Calculated properties

Within SG4, SrZn₂N₂ [P-3m1] is found to have a calculated lowest direct bandgap of 0.530 eV. Experimentally, it has a band gap of 1.6 eV (powder).

Within PET-MAD-S 1.6 (machine-learned potential), Pd9Cd2In [P-3m1] is found to have a Hill shear modulus of 37.60 GPa, a VRH Young's modulus of 103.5 GPa, a highest Γ-point phonon frequency of the simulation cell of 199.8 cm-1, an E_mix (ref. Pd₃In and Pd₃Cd, both Pm-3m) of -0.589 meV/atom, a ν (Hill average) of 0.377 and a longitudinal sound velocity v_l (polycrystalline) of 4.099 km s⁻¹.

Within GGA-PBEsol, CdHg₃SeS₂Te [Cm] is found to have a Hill shear modulus of 13.93 GPa, a VRH Young's modulus of 38.35 GPa, a highest Γ-point phonon frequency of the simulation cell of 252.7 cm-1, an E_mix (ref. CdHg₃Se₃Te and CdHg₃S₃Te, both R3m) of 2.079 meV/atom, a ν (Hill average) of 0.377 and a longitudinal sound velocity v_l (polycrystalline) of 3.118 km s⁻¹.

Within r²SCAN, Cd4BiTeSBr [I-4m2] (on the lattice of Ca4BiTeSBr) is found to have a mean nearest-neighbor separation of 2.923 Å and a mean distance between the cadmium site and the 6 closest atoms of 3.110 Å.

ordered Ga₀.₂₅Al₀.₇₅Sb [R3m] was studied in r²SCAN (remark: without LO-TO splitting), where its highest-frequency Γ mode without LO–TO splitting equals 329 cm-1.

TiNbGa₆ [P4/mmm] was studied in HSE, where its bulk modulus K equals 125 GPa.

SrMnCoP₂ [I-4m2] (at the lattice parameters of SrMnIrP₂) was studied in HSE, where its D(E) averaged from about 0.2 eV below to about 0.2 eV above E_F equals 0.361 states/eV per atom.

In2Te2BrI [Cm] was studied in LDA, where its V/N equals 35.0 A^3/atom.

Within vdW-DF3-opt2, CuPt-ordered Ga₀.₅Al₀.₅As (at p = 2 GPa) is found to have a calculated E_g of 0.78 eV.

ordered Ba₀.₂Sr₀.₈O [C2/m] was studied in PBE0-1/3, where its calculated lowest direct bandgap equals 5.926 eV.

Within AM05, Ru₂Al₃ [P-3m1] is found to have a D(E) averaged from about 0.2 eV below to about 0.2 eV above E_F of 0.372 states/eV per atom.

Within HSE, anti-ThCr2Si2-type Gd₂BiO₂ (ε_[001] = +1%, uniaxial) is found to have a D(E) averaged from about 0.2 eV below to about 0.2 eV above E_F of 0.106 states/eV per atom, a spin polarization near the Fermi level of -1.49 %, a largest local magnetic moment (spin contribution) of 6.933 Bohr magnetons, a strain energy of 0.620 meV/atom and a uniaxial normal stress (compression negative) of 0.971 GPa.

Within GGA-PBEsol, CaInLiS₃ [C2/m] is found to have an elastic-constant Debye temperature T_D of 376.3 K.

Within HSE, SrCu4Sb2 [R-3m] is found to have a calculated E_g of 0.00 eV.

Within SevenNet-0 (machine-learned potential), Y₂RuTe [R-3m] is found to have a bulk modulus K of 56 GPa.

ZrMo₄VN₆ [R3] was studied in HISS, where its D(E) averaged from about 0.4 eV below to about 0.4 eV above E_F equals 0.470 states/eV per atom.